formula  system  theory  result  experiment
cuprite cuprous oxide  +2% uniaxial strain along [111]  PBEsol  mean atomic volume 12.6 Å3/atom  unstrained Cu2O (Pn-3m): volume 12.97 Å³/atom (diffraction)
L10 AuCu  -0.5% biaxial strain in the (001) plane  EAM (force field)  strain energy 0.295 meV/atom; avg. in-plane stress (+ = tension) -0.666 GPa  -